Calculated properties

r2SCAN+rVV10 gives the point defect As_Si (site 2 of 5) in Ge1 Si5 (P-6m2, #187) (substituted fraction x = 1/40) (remark: doubtful: it includes the strain energy of another functional's geometry) a substitution energy E_sub of 0.42 eV.
DSH predicts that Hf1 Rb4 Te4 (I-42m, #121) has a theoretical largest eigenvalue gap in the neighborhood of the Fermi level of 4.208 eV and a theoretical energy of the lowest unoccupied state relative to the highest occupied state of 4.208 eV.
DFT-HSE06 predicts that the point defect Si_Sn in O3 Sn1 Sr1 (Imma, #74) (with 12.5% silicon) has a theoretical largest eigenvalue gap in the neighborhood of the Fermi level of 3.387 eV and a theoretical energy of the lowest unoccupied state relative to the highest occupied state of 3.387 eV. In the lab, undoped O3 Sn1 Sr1 (Pnma) shows a band gap of 3.93 eV.
DFT-r2SCAN gives a (010) slab of Ba1 Cd2 K2 Te4 (C2/m, #12) (film 6.9 angstroms in thickness) a theoretical direct band gap of 0.409 eV.
DFT-PBEsol predicts that the point defect Ti_Ga⁰ in C3 Ga2 Ti5 (R-3m, #166) (40-atom supercell) has an average DOS within approximately ±0.4 eV of the Fermi level of 0.420 states/eV per atom.
DFT-PBEsol gives tetragonal SrTiO3 (I4/mcm) a theoretical largest eigenvalue gap in the neighborhood of the Fermi level of 1.925 eV and a theoretical energy of the lowest unoccupied state relative to the highest occupied state of 1.925 eV. As measured, it has a band gap of 3.22 eV (perovskite, single crystal, 8 K, photoluminescence).
DFT-r2SCAN predicts that the point defect In_Zr⁰ (14-fold site) in In2 Mn1 Zr6 (P-62m, #189) (27-atom supercell) has a maximum host-atom displacement Δr_max of 0.082 angstrom.
DFT-r2SCAN gives the point defect V_Au⁰ in Ag5 Al1 Au2 (Pbam, #55) (32-atom supercell) an avg. 1NN radial relaxation around the defect (+ outward, − inward) of -0.037 angstrom and a maximum host-atom displacement Δr_max of 0.189 angstrom.
HSE12 gives Cu2 S1 Se3 Sn1 Zn1 (P1, #1) a theoretical energy of the lowest unoccupied state relative to the highest occupied state of 1.316 eV.
PET-OMat-S (machine-learned potential) gives Fe3PdNi6 (P21/m) (remark: without LO-TO splitting) a maximum zone-center phonon frequency (no LO-TO splitting) of 272 1/cm.
r2SCAN+SOC gives A15 V3Si (Pm-3n) a cell volume per atom of 12.8 Å^3/atom. As measured, it has a volume of 13.24 Å³/atom (diffraction).
DFT-HSE06 predicts that As1 Ir1 O1 Y1 (P4/nmm, #129) has an average DOS within approximately ±0.4 eV of the Fermi level of 0.237 states/eV per atom.
AM05 gives the point defect N_i⁰ in As2 Rh1 Zr6 (P31m, #157) (27-atom supercell) an average DOS within approximately ±0.4 eV of the Fermi level of 0.684 states/eV per atom.
DFT-r2SCAN predicts that a neutral S vacancy in La3SeS2 (P-3m1) (24-atom cell, from the pure elements) has an E_form of 5.23 eV.
DFT-HSE06 predicts that a thin (110)-oriented layer of Cu4 Pd1 Zn5 (~8 Å thick, outermost Zn replaced by Al) (remark: doubtful) has an average DOS within approximately ±0.2 eV of the Fermi level of 0.217 states/eV per atom.
DFT-HSE06 predicts that the point defect Ge_Si in AlB2-type YSi2 (substituted fraction x = 1/16) has an average DOS within approximately ±0.4 eV of the Fermi level of 0.438 states/eV per atom.